* Mg3ZnS4 (space group Cmmm, no. 65): HSE06@PBE computed widest gap near the Fermi level 2.280 eV, computed gap between filled and empty levels 2.280 eV
* MoPt2(001) surface (space group Immm, no. 71), 8.4 Å film: SevenNet-l3i5 (machine-learned potential) surface energy 2.00 J/m2
* AlIn3B2P2As4 (space group C2, no. 5): PBE density 4.803 g/cm³, mean distance to the nearest neighbour 2.334 Å, lattice constant a 5.480 Å, lattice constant b 17.38 Å, lattice constant c 5.478 Å, β of the conventional cell 90.16 °
* BaCdPF (space group P4/nmm), (100) surface, 6.6 Å film: PBEsol computed band gap 0.80 eV
* B2NP (space group R3m, no. 160): SevenNet-0 (machine-learned potential) (remark: without LO-TO splitting) highest zone-center phonon 936 cm-1
* 2H-tungsten(IV) telluride (space group P63/mmc, no. 194), ultrathin sheet, 2 layers: rVV10 electron effective mass 0.32 m_e
* CdSnTe2 (space group R-3m, no. 166): PET-OMAD-S (machine-learned potential) volume 28.8 Å³/atom
* FeNi (space group Pm-3m, no. 221): LDA density of states within about 0.4 eV of the Fermi level 1.548 states/eV per atom, spin polarisation near the Fermi level -73.23 %, largest spin moment on one atom 2.517 μB [observed: Fe0.5Ni0.5 (alloy, Fm-3m): ordered moment 2.6 μB (for Fe, neutron diffraction and magnetometry)]
* YCI (space group C2/m, no. 12), neutral native C interstitial, 24-atom cell, from the pure elements: LDA (remark: doubtful: it includes the strain energy of another functional's geometry) formation energy 1.97 eV
* hexagonal lanthanum oxysulphide(11-20) surface (space group P-3m1, no. 164), 6.0 Å film: WC (remark: doubtful: it includes the strain energy of another functional's geometry) surface energy 1.12 J/m2
* Sn4S5Te3 (space group Cm, no. 8): SevenNet-l3i5 (machine-learned potential) volume 28.6 Å³/atom
* CoFe, (110)-cut slab, about 10 Å thick: PBEsol magnetic moment 2.23 μB/atom
* WMo2CrN4(11-20) surface (space group P-3m1, no. 164), 5.6 Å film: r2SCAN (remark: doubtful: it includes the strain energy of another functional's geometry) surface energy 2.50 J/m2
* TaFe2 (space group Fd-3m, no. 227): r2SCAN density of states within about 0.4 eV of the Fermi level 0.948 states/eV per atom, spin polarisation near the Fermi level 12.17 %, largest spin moment on one atom 2.146 μB
* Ba2Pd7Hg3O14 (space group C2/m), neutral Hg interstitial, 26-atom cell: PW91 density of states within about 0.4 eV of the Fermi level 0.302 states/eV per atom
* MgZnO2 (space group R-3m, no. 166), O-site F, under -1.5% of biaxial strain in the (0001) plane ({111} on the underlying cubic axes), 1 in 26: PBEsol substitution energy 1.19 eV
* monoclinic gallium sesquioxide(100) surface, 6.1 Å film: PW91 (remark: doubtful: it includes the strain energy of another functional's geometry) surface energy 0.52 J/m2
* Bi3SbSeTe5 (space group Cm), sheet, 2 layers: r2SCAN+D3(BJ) computed smallest direct gap 0.666 eV
* 3C-carborundum (space group F-43m, no. 216), Si-site Sb, 1 in 27: PBEsol lattice constant a 4.388 Å, mean distance from the doped site to its 4 nearest neighbours 2.058 Å, change in volume per atom 1.447 %
* face-centered cubic cobalt metal(111) surface, 18.3 Å film: PBE work function 4.99 eV [observed: Co (fcc, Fm-3m): work function 5 eV]
* MoGeSi(110) surface (space group I4mm, no. 107), 4.6 Å film: PBEsol density of states within about 0.2 eV of the Fermi level 0.747 states/eV per atom
* In3NAs2(100) surface (space group Imm2, no. 44), 8.0 Å film: HSE03 ionization potential 5.39 eV
* calcite-type AlBO3 (space group R-3c), Zn substituting for Al, 1 in 8: PBEsol (remark: doubtful: the moment doesn't fit the electron count, so bands are partly filled on this k-mesh) net spin moment of the cell 0.875 μB, largest spin moment on one atom 0.077 μB
* chalcopyrite magnesium silicon arsenide: PET-OMat-S (machine-learned potential) shear modulus (Hill average) 29.02 GPa, Young's modulus (Hill average) 74.53 GPa, elastic constant C11 91.97 GPa, elastic constant C12 41.68 GPa, elastic constant C13 45.89 GPa, elastic constant C33 70.39 GPa
* graphite (carbon) (space group P63/mmc, no. 194): LDA (remark: doubtful: the pseudopotential, basis or grid may have caused an error) volume 8.3 Å³/atom [observed: volume 8.82 Å³/atom (diffraction)]
* TiSiO4 (space group C2), Nb substituting for Ti, 1 in 6: r2SCAN (remark: doubtful: it includes the strain energy of another functional's geometry) substitution energy 2.68 eV
* cubic K2Sn2O3, Sn-site Bi, 1 in 8: LAK (remark: doubtful: it includes the strain energy of another functional's geometry) substitution energy 2.19 eV
* Ag4SeTe (space group Pc, no. 7), neutral Se-on-Te antisite, 24-atom cell: PBEsol mean outward shift of the defect site's first shell of neighbours -0.056 Å, largest shift of a host atom 0.175 Å
* GaAlS3(100) surface (space group C2/m, no. 12), 22.7 Å film: HSE06@PBE electron affinity 5.00 eV
* Si3CGe2 (space group I-4m2, no. 119), Ge-site Sb, 10% Sb: PBEsol density of states within about 0.4 eV of the Fermi level 0.168 states/eV per atom
* Nb2N3 (space group P-3m1), (10-10) surface, 5.2 Å film: r2SCAN surface energy 2.05 J/m2
* SrCaHfZrO6 (space group I-4, no. 82): LDA (remark: doubtful: it includes the strain energy of another functional's geometry) energy of mixing from SrCaHf2O6 and SrCaZr2O6 in the I-42m structure 0.075 meV/atom